When Rb2Ga12Se13 in Amm2, No. 38 is calculated with r²SCAN+rVV10, the volume per atom is 26.4 Å3/atom.
When Ca3SbN in P6_3/mmc, No. 194 is calculated with DFT-r2SCAN, the volume per atom is 23.1 Å3/atom. In experiments on Ca3SbN (Pm-3m), the volume is 22.87 Å³/atom (diffraction).
We ran DFT-r2SCAN on MgB2C2 in Pbcn and found that its volume per atom is 9.5 Å3/atom.
We ran DFT-PBEsol on LiPd3H4 in Pm-3m, No. 221 and found that its volume per atom is 8.1 Å3/atom.
When Na4SnSb3 in Amm2, No. 38 is calculated with r²SCAN+rVV10, the volume per atom is 25.8 Å3/atom.
We ran DFT-r2SCAN on Sb2(AsO4)(PO4) in P-1 and found that its volume per atom is 14.7 Å3/atom.
When MgPtRh2O6 in Cmmm, No. 65 is calculated with DFT-r2SCAN, the volume per atom is 11.0 Å3/atom.
We ran r²SCAN+rVV10 on ordered CsSe0.5S0.5 in Imm2, No. 44 and found that its volume per atom is 44.4 Å3/atom.
We ran r²SCAN+rVV10 on Ba2AcN2Cl in Cm, No. 8 (no spin) and found that its volume per atom is 24.9 Å3/atom.
When CaRh2Si2 in I4/mmm, No. 139 is calculated with DFT-PBEsol, the volume per atom is 16.3 Å3/atom.
When LiMgI3 in R3 is calculated with r²SCAN+rVV10, the volume per atom is 31.2 Å3/atom.
When LaTaN2Se in P4mm, No. 99 is calculated with DFT-r2SCAN, the volume per atom is 19.0 Å3/atom.